Simulation summary

ZrGaSc2MgN5 (space group P3m1) was studied in r2SCAN, where its density equals 4.81 g/cm³, its energy above competing phases equals 63 meV/atom and its cohesive energy equals 5.81 eV/atom. Cu3Si2Bi3 (space group P1) was studied in r2SCAN+rVV10, where its formation energy equals 0.03 eV per atom. The (201) facet of Zr2P4O11F6 (space group C2/m) was studied in r2SCAN+rVV10, where its surface energy equals 0.15 J/m². 2H-CoBaO3 (space group P6_3/mmc) was studied in r2SCAN+U, where its volume equals 13.2 Å³ per atom. When CoBaO3 (P-6m2) is measured, the volume is 13.11 Å³/atom (diffraction). SnAlFe6 (space group P-6m2) was studied in r2SCAN, where its density equals 7.58 g/cm³, its energy above competing phases equals 90 meV/atom, its cohesive energy equals 4.37 eV/atom and its states at Fermi level equals 0.44 per eV per atom. FeWSi (space group Ama2) was studied in r2SCAN, where its magnetic moment equals 0.00 μB per atom. Mg9N2Te6 (space group I-43m) was studied in r2SCAN+rVV10, where its volume equals 24.9 Å³ per atom. Within r2SCAN, Au6AlSi (space group I-42m) is found to have a volume of 18.7 Å³ per atom. MnLi10O6 (space group Pnma) was studied in r2SCAN+U, where its largest atomic moment equals 3.88 μB, its magnetisation equals 0.00 T and its lead of parallel spins over the best other order equals -120.8 meV per magnetic atom. Within r2SCAN, AuLi2F6 (space group P4_2/mnm) is found to have an energy above competing phases of 44 meV/atom. Within r2SCAN+rVV10, Pt2VSb3 (space group R-3) is found to have a volume of 22.5 Å³ per atom. HfNi2O5 (space group R32) was studied in r2SCAN+U, where its theoretical least direct gap equals 1.53 eV. Cd3Cr9S16 (space group P63mc) was studied in r2SCAN, where its theoretical band gap equals 0.00 eV. ZrTi2NbMoN5 (space group R3m) was studied in r2SCAN, where its theoretical band gap equals 0.00 eV. SbSiTe4 (space group P-3) was studied in r2SCAN+rVV10, where its formation energy equals -0.09 eV per atom. Within r2SCAN, Pt2FeRe (space group I4/mmm) (remark: the magnetic order is undecided) is found to have a magnetic moment of 0.66 μB per atom.